| Formula | Symmetry | Case | Method | Remark | Result | experiment |
|---|---|---|---|---|---|---|
| diiridium trisulfide | No. 60 | (010)-oriented surface, slab thickness = 12.0 Å | N12-SX | - | ionisation energy 5.7 eV | - |
| Ag₄TeO₅ | No. 87 | (001)-oriented surface, slab thickness = 7.8 Å | PBEsol | - | ionisation energy 5.5 eV | - |
| MgScAu₂ | No. 225 | (110)-oriented surface, slab thickness = 7.0 Å | HSE06 | - | calculated band gap 0.0 eV | - |
| Mn₂CoGa | No. 216 | vanadium on the Co site, site fraction 1/8 | r2SCAN | doubtful | lattice parameter a 5.916 Å; mean dopant–neighbour distance over the 8 closest atoms 2.628 Å; change in cell volume per atom 1.219 % | - |
| Nb₂V₃Al | No. 166 | neutral v_Nb center, supercell size: 24 atoms | r2SCAN | - | average DOS within approximately ±0.4 eV of the Fermi level 1.024 states/eV per atom | - |
| YAuO₂ | No. 166 | - | MACE-MPA-0 (machine-learned potential) | - | formation energy -2.4 eV per atom | - |
| Mn₃C₂ | No. 167 | (0001)-oriented surface, slab thickness = 6.6 Å | PBEsol+DMFT | - | maximum PM-phase persistent d-shell moment 2.154 μB; largest instantaneous d-shell magnetic moment 2.736 μB | - |
| La₂Pd₃TiSn₄ | No. 21 | Pb_Sn center (site 2 of 3), site fraction 1/12 | r2SCAN | - | average DOS within approximately ±0.4 eV of the Fermi level 0.509 states/eV per atom | - |
| RbK2H2F | I4/mmm | (001) surface, 8.4 Å film | HSE06 | - | calculated band gap 3.9 eV | - |
| ordered In₀.₄Al₀.₆P₀.₈Sb₀.₂ | No. 8 | - | HSE06 | - | formation energy -0.5 eV per atom | - |
| AuIn6Bi2 | P2/m | (100) surface, 13.4 Å film | MS1 | - | E_vac − EF 4.1 eV | - |
| Ba₄GeP | No. 70 | neutral V_Ge center, pure-element reservoirs, 24-atom supercell | SevenNet-l3i5 (machine-learned potential) | - | ΔEf 1.2 eV | - |
| Sr₂BiF₂ | No. 139 | (101)-oriented surface, slab thickness = 15.5 Å | HSEsol | - | average DOS within approximately ±0.2 eV of the Fermi level 0.077 states/eV per atom | - |
| Nb5WC3N3 | P3m1 | O substituting for N (site 2 of 3), 1 in 12 | AM05 | - | average DOS within approximately ±0.4 eV of the Fermi level 0.372 states/eV per atom | - |
| BaTlSb | No. 186 | (101̄0)-oriented surface, slab thickness = 12.6 Å | vdW-DF3-opt2 | - | calculated direct band gap 0.465 eV | - |
| Ti₄N₅ | No. 87 | - | HSE06 | - | average DOS within approximately ±0.4 eV of the Fermi level 0.195 states/eV per atom | - |
| Ge₂OF₄ | No. 9 | - | r2SCAN | - | calculated maximum gap around the Fermi energy 4.343 eV; calculated highest occupied to lowest unoccupied eigenvalue gap 4.343 eV | - |
| Ru2CoCu | P-6m2 | (11-20) surface, 6.5 Å film | HSEsol | - | average DOS within approximately ±0.2 eV of the Fermi level 0.433 states/eV per atom; spin polarization ratio near the Fermi energy -25.51 %; maximum spin magnetic moment on a single atom 2.256 μB | - |
| ordered Mg₀.₂Zn₀.₈S₀.₈Se₀.₂ | No. 44 | (100)-oriented surface, slab thickness = 5.8 Å | HSE06 | - | calculated direct band gap 3.132 eV | - |
| silver indium ditelluride | No. 160 | - | PBEsol | - | mean atomic volume 33 A^3/atom | AgInTe2 (I-42d): volume 33.02 Å³/atom (diffraction) |
| Fe₃Co₃Pt₂Ni₂ | No. 99 | (110)-oriented surface, slab thickness = 3.9 Å | PBEsol+DMFT | - | maximum PM-phase persistent d-shell moment 2.707 μB; largest instantaneous d-shell magnetic moment 2.869 μB | - |
| W₇Ag | No. 65 | (100)-oriented surface, slab thickness = 6.3 Å | PBEsol | - | average DOS within approximately ±0.2 eV of the Fermi level 0.817 states/eV per atom | - |
| V6RuPd | Pm-3 | neutral Pd-on-Ru antisite, 32-atom cell | r²SCAN+SOC | - | average DOS within approximately ±0.4 eV of the Fermi level 0.970 states/eV per atom | - |
| Cd3Zn2S2Se3 | R3m | (11-20) surface, 4.1 Å film | r²SCAN+D3(BJ) | doubtful: it includes the strain energy of another functional's geometry | specific surface energy 0.4 J/m² | - |
| Mg₂RuGa | No. 194 | (101̄0)-oriented surface, slab thickness = 7.5 Å | optB88-vdW | doubtful: it includes the strain energy of another functional's geometry | specific surface energy 1.5 J/m² | - |
| AgNi₂GaF₈ | No. 65 | neutral V_F center (2-fold site), pure-element reservoirs, 24-atom supercell | PBEsol | - | ΔEf 3.6 eV | - |
| wurtzstannite copper zinc silicon selenide | - | Bi_Se center (site 3 of 3), site fraction 1/16 | r²SCAN+D3(BJ)-ATM | - | calculated maximum gap around the Fermi energy 0.561 eV; calculated highest occupied to lowest unoccupied eigenvalue gap 0.117 eV | undoped Cu2ZnSiSe4 (wurtz-stannite, Pmn21): band gap 2.15 eV (indirect, E perpendicular to c, extrapolated to 0 K) |
| YRu2Ga2B | P4/mmm | Ir substituting for Ru, 1 in 8 | r2SCAN | - | average DOS within approximately ±0.4 eV of the Fermi level 0.320 states/eV per atom | - |
| Ni₂Sn₂Sb | No. 11 | - | PBEsol | - | lowest q = 0 optical phonon frequency ν_opt (minus sign if imaginary) 61.24 cm^-1 | - |
| MgY₃N | No. 167 | (101̄0)-oriented surface, slab thickness = 3.9 Å | r2SCAN | - | mean nearest-neighbour (NN) spacing 2.388 Å; height difference between the highest and lowest nuclei in the film 3.563 Å; smallest interatomic separation 2.109 Å | - |
| NbV3B4 | Cm | - | AM05 | - | average DOS within approximately ±0.4 eV of the Fermi level 0.333 states/eV per atom | - |
| Hf₆CO₂ | No. 162 | - | PBEsol | - | formation energy -1.4 eV per atom | - |